Calculations on Zn substituting for In in InAlN2 [R3m] (1 in 7) with DFT (r2SCAN) yield a lattice parameter a of 3.267 Å, a c-axis lattice parameter of 16.40 Å, a mean dopant–neighbour distance over the 4 closest atoms of 2.014 Å and a change in average atomic volume of -2.258 %.
Calculations on a sheet of W2Se3Te [Pmc21] (2 layers) with DFT (LDA) (remark: doubtful) yield an ionization potential (IP) of 5.4 eV.
Calculations on neutral O_i in B1 NaBr (Na-rich environment, 32 atoms per supercell) with DFT-PBE yield an energy of formation of 1.0 eV.
With MACE-MPA-0 (machine-learned potential), we obtain for the (110) face of ordered Ge0.5Si0.5O2 [C222_1] (10.2 Å slab) (remark: doubtful: a label or description may not fit the structure that was computed) an E_surf of 1.1 J/m^2.
In experiments on S2 Sn1 (2H polytype, hexagonal layered, P-3m1), the electron affinity is 4.16 eV (single crystal, (001) face, 300 K, IPES and XPS secondary electron cut-off). Calculations on the (001) face of S2 Sn1 [Fd-3m] (5.3 Å slab) with DFT-PBE yield an E_vac − E_CBM of 4.8 eV.
With DFT-PBEsol, we obtain for a slab model of the (101) surface of Cu1 Th2 (thickness ≈ 9 Å, Ag substituted for the outermost Cu) a near-Fermi-level density of states (DOS, window half-width ≈ 0.2 eV) of 1.344 states/eV per atom.
With PBEsol+D3(BJ), we obtain for C_Si in ordered Sn0.875Si0.125 [P-43m] (sublattice concentration 1/4) a near-Fermi-level density of states (DOS, window half-width ≈ 0.4 eV) of 0.133 states/eV per atom.
With SevenNet-0 (machine-learned potential), we obtain for In1 P4 Y3 [Pm-3m] a Poisson's ratio (Hill) of 0.295, a polycrystalline longitudinal elastic wave velocity v_l of 5.616 km s⁻¹, a transverse wave speed c_T in a polycrystalline solid of 3.027 km s⁻¹ and a Debye temperature derived from elastic moduli of 354.4 K.
Calculations on Rh1 Sn1 [P2_13] with DFT (r2SCAN) yield a near-Fermi-level density of states (DOS, window half-width ≈ 0.2 eV) of 0.264 states/eV per atom.
Calculations on Mo1 Si6 W2 [C222] with DFT-PBE yield an average volume per atom of 14 Å³/atom.
With DFT-PBEsol, we obtain for the (11-20) face of 4H-ZnS (7.6 Å slab) a mean nearest-neighbour distance of 2.262 Å, a slab thickness between the outermost nuclei of 6.037 Å and a minimum atomic pair distance r_min of 2.239 Å.
With DFT-PBE, we obtain for B1 CdSe an avg. Fermi velocity v_F of 4.270 10⁵ m/s.
When Zn0.75Cd0.25S (alloy, P63mc) is measured, the band gap is 3.2 eV (film, optical absorption). With B3LYP, we obtain for ordered Zn0.75Cd0.25S [P-43m] a calculated E_g of 3.4 eV.
With DFT-PBE, we obtain for neutral Sn_i in O6 Pb2 Sn1 Ti1 [I4mm] (30-atom supercell, referenced to the pure elements) (remark: doubtful: it includes the strain energy of another functional's geometry) an energy of formation of 8.5 eV.
With PET-MAD-S 1.6 (machine-learned potential), we obtain for neutral V_Ge (site 5 of 6) in ordered Sn0.25Ge0.75 [P3m1] (Ge-rich environment, 32 atoms per supercell) (remark: doubtful: a label or description may not fit the structure that was computed) an energy of formation of 2.3 eV.
Calculations on the (001) surface of SnGeO4 [P21/c] (10.2 Å film) with DFT (r2SCAN) yield an ionization potential (IP) of 7.6 eV.